Task: estimate the GFN1-xTB (tight binding) result for a sheet of ZrS2 (zirconium disulfide) (uniaxially strained in-plane by +1.2%, normal to a shortest lattice vector).
Answer: lowest optical phonon at the zone centre (negative if imaginary) 156.6 cm⁻¹

Q: What does DFT (r2SCAN) give for MnSiN2 (space group Pna21) (-1% biaxial strain in the (010) plane)?
A: The net magnetic moment is 0.00 μB/atom.

Task: estimate the DFT (PBEsol) result for Zr3HfO8 (space group Amm2) ((001) in-plane biaxial strain of +1.5%).
Answer: energy relative to the unstrained cell 8.616 meV/atom and mean in-plane stress, positive in tension 8.429 GPa

Task: estimate the DFT (PBEsol) result for cubic lead titanate (space group Pm-3m) (remark: without LO-TO splitting).
Answer: highest zone-center phonon frequency 496 cm-1
In experiments on PbTiO3 (tetragonal perovskite, P4mm), the highest zone-centre phonon is 626.8 cm⁻¹ (ceramic, 300 K, unpolarised Raman).

Q: What does PBE+D3(BJ) give for LiCuBr2 (space group P-4m2) ((001) in-plane biaxial strain of -0.75%)?
A: The strain normal to the (001) plane is 1.326 %.

Q: What does DFT (PBE) give for SnGeSi14 (space group P-42m)?
A: The hole mass (harmonic mean over directions) is 0.209 m_e.

Task: estimate the WC result for CaMg4Y (space group P-6m2) (-0.8% biaxial strain in the (0001) plane).
Answer: volume 25.9 Å³/atom

Q: What does mBJ give for SnSi6Ge7 (space group C2) (+1% (100) biaxial strain, out-of-plane dimension fixed)?
A: The calculated smallest direct gap is 1.410 eV.

Q: What does DFT (PBE) give for KNa2SbCl6 (space group P4/m)?
A: The mean electron effective mass is 0.26 m_e.

Q: What does DFT (PBE) give for InGaPSb (space group Pmm2) ((001) in-plane biaxial strain of -1.6%)?
A: The longest distance from In to its first shell of neighbours is 2.792 Å and the strain normal to the (001) plane is 1.488 %.

Q: What does PBEsol+SOC give for ScAuGe (space group P6_3mc) ((11-20) in-plane biaxial strain of +1%) (remark: doubtful: the average over energy may be far from the value at the Fermi level itself, and can even change the other way)?
A: The density of states within about 0.2 eV of the Fermi level is 0.334 states/eV per atom.

Q: What does MACE-MPA-0 (machine-learned potential) give for ZrSiO4 (zirconium silicate) (space group Cmmm)?
A: The volume is 10.5 Å³/atom.
In the lab, ZrSiO4 (I41/amd) shows a volume of 10.95 Å³/atom (diffraction).

Task: estimate the DFT (PBEsol) result for PbCaTi2O6 (space group P4/mmm) (P = 3 GPa).
Answer: volume 11.5 Å³/atom

Q: What does revPBE+D3 give for Sr2CaO3 (space group P-3m1)?
A: The calculated band gap is 3.41 eV.

Q: What does DFT (PBE) give for SnGe (space group P6_3mc)?
A: The formation energy is 0.04 eV/atom.

Task: estimate the DFT (PBE) result for Zr2SeTe3 (space group P3m1) (at the lattice parameters of Mo2SeTe3).
Answer: calculated band gap 0.00 eV